Computed values

crystal  space group  case  observed  theory  calculated band gap Eg [eV]
AlGa2As3  P3m1, No. 156  (11-20) surface, film 8.1 angstroms in thickness  -  PBE  1.12
SnSSe  P3m1  sheet, 3 layers  SnSSe (alloy, P-3m1): band gap 1.59 eV (nanostructure, diffuse reflectance)  PBE+D3(BJ)  0.70